We ran SevenNet-0 (machine-learned potential) on HO5PZn2 in P-1 and found that its V/N is 11.3 Å3/atom. Experiment gives it a volume of 10.82 Å³/atom (diffraction).
We ran LAK on TaW6 in C2/m and found that its electronic DOS in a window of about ±0.2 eV centered on the Fermi energy is 0.310 states/eV per atom.
We ran PBEsol on CoGaPt in C2/m and found that its polycrystalline P-wave velocity is 4.673 km s⁻¹, its S-wave velocity of the polycrystalline material is 2.258 km s⁻¹ and its θ_D^el is 320.7 K.
When B3CHf2 in Imm2 is calculated with HSE06, the computed VBM–CBM gap is 0.00 eV.
We ran r2SCAN on LiO8P3 in C2/m and found that its lowest photon energy hν with α ≥ 10 μm⁻¹ is 7.449 eV, its reflectivity R(λ = 589 nm) is 5.672 %, its optical constant n at 589 nm is 1.625, its optical constant k at λ = 589 nm is 0.000, its optical constant n at 193 nm is 1.862 and its optical constant k at λ = 193 nm is 0.044.
When Nb2CoIrNi8 in P-4m2 (+1.6% uniaxial strain along [100], other dimensions held) is calculated with optPBE-vdW, the magnetic moment per atom is 0.24 μB/atom.
When Ga4InSb5 in Imm2 is calculated with evGW0@r²SCAN, the computed VBM–CBM gap is 0.81 eV.
We ran HSE06 on IrPt6Ag3 in P3m1 and found that its computed VBM–CBM gap is 0.00 eV.
We ran r2SCAN on Ba6O8Sn in Fm-3m (cell parameters taken from Sr6SnO8) and found that its polycrystalline Poisson's ratio ν (Hill average) is 0.372, its polycrystalline P-wave velocity is 5.759 km s⁻¹, its S-wave velocity of the polycrystalline material is 2.598 km s⁻¹ and its θ_D^el is 336.3 K.
When Na2S3Sb2Se in C2/m is calculated with PBEsol, the computed VBM–CBM gap is 0.81 eV.
We ran r2SCAN on Co4GaMn3 in P4/mmm (remark: doubtful: it includes the strain energy of another functional's geometry) and found that its formation energy per atom is -0.18 eV/atom.
When CoLu in R-3m is calculated with PBEsol+SOC, the electronic DOS in a window of about ±0.2 eV centered on the Fermi energy is 1.052 states/eV per atom, the highest spin magnetic moment among all atomic sites is 0.821 μB and the largest magnitude of the atomic orbital moment μ_L is 0.064 μB.
When δ′-NNb in P63/mmc (uniaxial strain ∥ [11-20]: +3%) is calculated with optPBE-vdW, the V/N is 11.0 Å3/atom. Experiment gives unstrained NNb (P63/mmc) a volume of 10.55 Å³/atom (diffraction).
We ran r²SCAN-L on ThSi2-type Si2Y in I41/amd (remark: doubtful: it includes the strain energy of another functional's geometry) and found that its formation energy per atom is -0.50 eV/atom.
We ran PET-OMat-S (machine-learned potential) on fcc Au (uniaxial strain ∥ [110]: -2.4%) and found that its elastic strain energy is -0.065 meV atom⁻¹ and its stress along the uniaxial loading direction (positive for tension) is -1.208 GPa.
When Li2O3Ru in C2/c (C2-ordered, unlike-pair fraction 56%) is calculated with r2SCAN, the V/N is 8.7 Å3/atom.
We ran r2SCAN on In5Ga3As8 in Pmm2 (Pmm2 order with 38% unlike pairs) and found that its computed VBM–CBM gap is 0.19 eV.
When Se in Pm-3m (at 1.5 GPa) is calculated with HSE06, the electronic DOS in a window of about ±0.2 eV centered on the Fermi energy is 0.389 states/eV per atom and the average electron speed at the Fermi level is 19.52 10⁵ m/s.
We ran PET-OMAD-S+D3(BJ) (machine-learned potential) on Bi2S2Se in Pnnm and found that its G_Hill is 15.15 GPa, its Young's modulus (Voigt–Reuss–Hill average) is 39.58 GPa, its polycrystalline Poisson's ratio ν (Hill average) is 0.306, its polycrystalline P-wave velocity is 2.832 km s⁻¹, its S-wave velocity of the polycrystalline material is 1.497 km s⁻¹ and its θ_D^el is 164.9 K.
When S2SeSn2Te in Cm is calculated with LDA, the electronic DOS in a window of about ±0.2 eV centered on the Fermi energy is 0.131 states/eV per atom.
When Lu5PSe4 in I4/mmm is calculated with SOGGA11, the formation energy per atom is -1.81 eV/atom.
We ran PBEsol on S2Se2Te3Zn7 in R3m and found that its orientationally averaged effective hole mass (harmonic average) is 0.235 m₀.
When AsFeO6Sr2 in I4/m (nonmagnetic calculation) is calculated with LDA, the relative energy vs. the run started from ferromagnetic order is 778.0 meV per Fe atom.
When C4H4O2 in P21 (under biaxial strain of +1% in the (001) plane) is calculated with DD-RSH-CAM, the computed VBM–CBM gap is 7.53 eV.